Calculated properties

crystal & symmetry & case & functional & remark & E_vac − EF [eV] & observed \\
\hline
MgCuO₃(0001) slab & R3̄, rhombohedral & 4.6 Å thick film & DFT-r2SCAN & doubtful & 4.51 & - \\
ZrMoS₄ & Cm, monoclinic & 2D slab, layer count 2 & DFT-PBE & - & 6.09 & - \\
TaSnSe4 & - & sheet & DFT-PBE & - & 5.22 & - \\
LaCoSi(100) slab & P4/nmm, tetragonal & 10.1 Å thick film & vdW-DF-C09 & - & 2.73 & LaCoSi (P4/nmm): work function 2.7 eV \\
TiSeTe & P3m1, trigonal & 2D slab, layer count 3 & rev-vdW-DF2 & doubtful & 4.97 & - \\
TiVSi₄(110) slab & F222, orthorhombic & 8.1 Å thick film & DFT-PBE & - & 4.13 & - \\
ordered NiGe₀.₅Si₀.₅ & - & thin film exposing the (100) face, roughly 9 angstroms thick & RPBE & - & 4.47 & - \\
TiMoRe₂(110) slab & Fm3̄m, cubic & 11.0 Å thick film & r2SCAN+SOC & - & 4.77 & - \\
MoSTe & P3m1, trigonal & 2D slab, layer count 4 & r2SCAN+rVV10 & doubtful & 5.11 & - \\
HfTe₅ (hafnium pentatelluride) & - & point defect S_Te (next to 2 Hf and 1 Te) in a sheet, with 10% sulfur & RPBE & doubtful: the k-mesh, or the interpolation on it, may be too coarse & 4.33 & - \\
CoCuGa3 & P3m1 & (11-20) surface, 6.2 Å film & DFT-PBE & - & 4.58 & - \\
fluorite-type PtAl2 & Fm-3m & (111) surface, 13.6 Å film & DFT-PBEsol & - & 4.20 & - \\